Within PET-MAD-S 1.6 (machine-learned potential), cubic Rb2AuGaF6 (Fm-3m, #225) is found to have a volume of 16.5 Å³/atom.

rhombohedral Na3SbS3 (sodium thioantimonate(III)) (R3c, #161) (under 6 GPa) was studied in HSE06@PBE (remark: doubtful: the step to a band edge, which was taken from another method's bands, may not hold here), where its calculated smallest direct gap equals 3.314 eV.

cubic zirconium oxide was studied in DFT (LDA), where its calculated smallest direct gap equals 3.715 eV. Measurements on ZrO2 (monoclinic, P21/c) find a smallest direct gap of 5.3 eV (electron energy loss spectroscopy).

Within r2SCAN+D3(BJ), orthorhombic InB7P8 (Pmm2, #25) is found to have a volume of 17.2 Å³/atom.

TiPdZn2 (Fm-3m) (+2.4% uniaxial strain along [110]) was studied in revPBE, where its density of states within about 0.2 eV of the Fermi level equals 0.507 states/eV per atom and its mean Fermi velocity equals 3.091 10⁵ m/s.

LaMnO3 (R-3c) (spins ferromagnetic) was studied in PBE+U, where its magnetic moment equals 0.80 μB/atom.

monoclinic Mn6PtNi5 (P2/m, #10) was studied in DFT (PBE), where its calculated band gap equals 0.00 eV.

tetragonal TiNbC2 (P4/mmm, #123) was studied in r2SCAN+rVV10, where its density of states within about 0.2 eV of the Fermi level equals 0.308 states/eV per atom and its mean Fermi velocity equals 6.543 10⁵ m/s.

Within PBE+D3(BJ), θ-aluminium oxide (C2/m, #12) is found to have a calculated smallest direct gap of 4.975 eV. In the lab, Al2O3 (hR10, R-3c) shows a band gap of 8.7 eV (ceramic, >99% purity).

NiIn3 (Immm) was studied in DFT (PBEsol), where its formation energy equals -0.05 eV/atom.

trigonal SnTaS2Se2 (P3m1, #156) was studied in rev-vdW-DF2, where its volume equals 22.4 Å³/atom.

tetragonal Cd3F2Br4 (I4/mmm, #139) was studied in DFT (LDA), where its electron effective mass equals 0.24 m_e.